Within rev-vdW-DF2, ordered W0.5Mo0.5Te2 (P-3m1) (-0.75% biaxial strain in the (0001) plane) is found to have a calculated band gap of 0.7 eV.

Experiment gives In0.5Al0.5N (alloy, wurtzite, P63mc) an optical gap of 2.56 eV (film, sputtered on sapphire, degenerate n-type 10^20-10^21 cm-3, Burstein-Moss shifted). Within PBE, ordered In0.5Al0.5N (Pmn2_1) is found to have a calculated smallest direct gap of 0.967 eV.

Within LDA, ordered Ge0.75Si0.25 (P-4m2) (-2% biaxial strain in the (100) plane) is found to have a lowest optical phonon at the zone centre (negative if imaginary) of 82.70 cm⁻¹.

Nb2Hf3Ti2C7 (Imm2) was studied in r2SCAN, where its density of states within about 0.4 eV of the Fermi level equals 0.227 states/eV per atom.

MgCd3O4 (P3m1) (-1% uniaxial strain along [0001]) was studied in PET-OMAD-S (machine-learned potential), where its energy relative to the unstrained cell equals 0.351 meV/atom and its uniaxial stress, positive in tension equals -0.708 GPa.

Ta2ScLuSe8 (Cm) (+3% biaxial strain in the (010) plane) was studied in MACE-MPA-0+D3(BJ) (machine-learned potential), where its volume equals 26 Å³ per atom.

Within r2SCAN, AlCd2Mn (Fm-3m) is found to have a net magnetic moment of 1.0 μB per atom.

Si4C3Ge (Amm2) was studied in r2SCAN+rVV10 (remark: doubtful: it includes the strain energy of another functional's geometry), where its formation energy equals 0.2 eV per atom.

ordered ZnSe0.5Te0.5 (R3m) (+2% uniaxial strain along [0001]) was studied in Stillinger-Weber (force field), where its volume equals 26 Å³ per atom.

ZrV6N7 (R-3) was studied in PET-OMat-S (machine-learned potential), where its bulk modulus equals 241 GPa.

Al3Rh2Ir (Cmmm) was studied in PET-OMAD-S (machine-learned potential), where its bulk modulus equals 203 GPa.

PdCo3 (Imm2) was studied in PBEsol, where its longest distance from Pd to its first shell of neighbours equals 2.568 Å.

Within HSE06@PBE, Cs2AgSbCl6 double perovskite (Fm-3m) (+1.5% biaxial strain in the (001) plane) is found to have a calculated band gap of 2.1 eV.

Within LDA, L12 Pt3Ni (Pm-3m) (remark: doubtful) is found to have a net magnetic moment of 0.2 μB per atom.

MnLiF3 (P6_322) was studied in PBE+U, where its formation energy equals -3.0 eV per atom.

Mn2SbPb (P-6m2) (-1% biaxial strain in the (0001) plane) was studied in PBE, where its density of states within about 0.2 eV of the Fermi level equals 0.540 states/eV per atom, its mean Fermi velocity equals 4.869 10⁵ m/s, its spin polarisation near the Fermi level equals -14.54 %, its largest spin moment on one atom equals 3.297 μB, its energy relative to the unstrained cell equals 1.521 meV/atom and its mean in-plane stress, positive in tension equals -1.024 GPa.

NiVSi (F-43m) (+4.5% biaxial strain in the (111) plane) was studied in MACE-MPA-0 (machine-learned potential), where its volume equals 14 Å³ per atom.

Within PBEsol, an isolated sheet of BiSbS3 (remark: doubtful) is found to have an ionization potential of 6.0 eV.

In experiments on FeS (P4/nmm), the density is 4.3 g/cm³ (mackinawite, natural mineral, minor Ni, calculated from X-ray cell) and a = 3.675, c = 5.03 Å (mackinawite, sulfur-deficient FeS1-x, x 0.04-0.07). Within PBE, FeS (P4/nmm) (remark: not the ground state) is found to have a density of 4.721 g/cm³, a mean distance to the nearest neighbour of 2.184 Å, a lattice constant a of 3.119 Å, a lattice constant c of 6.357 Å and a mean distance from the Fe site to its 6 nearest neighbours of 2.362 Å.

CuLiO (I4/mmm) (+3.38% shear strain between [110] and [001]) was studied in PET-OMAD-S+D3(BJ) (machine-learned potential), where its energy relative to the unstrained cell equals 0.854 meV/atom and its shear stress equals 0.784 GPa.

TiSiO4 (C2) was studied in MACE-MPA-0 (machine-learned potential), where its bulk modulus equals 25 GPa.

Within PBEsol, novgorodovaite (CaCH2O3Cl) (+1% biaxial strain in the (001) plane) is found to have a calculated band gap of 3.5 eV.

Within PBE, AlPb2TaO6 (Pmm2) is found to have a hole mass (harmonic mean over directions) of 0.507 m_e.

When unstrained SiO2 (P42/mnm) is measured, the optical gap is 8.75 eV (single crystal, 290 K, optical absorption threshold). Within r2SCAN, alpha-quartz SiO2 (P3_221) (-1% biaxial strain in the (0001) plane) is found to have a calculated smallest direct gap of 6.925 eV.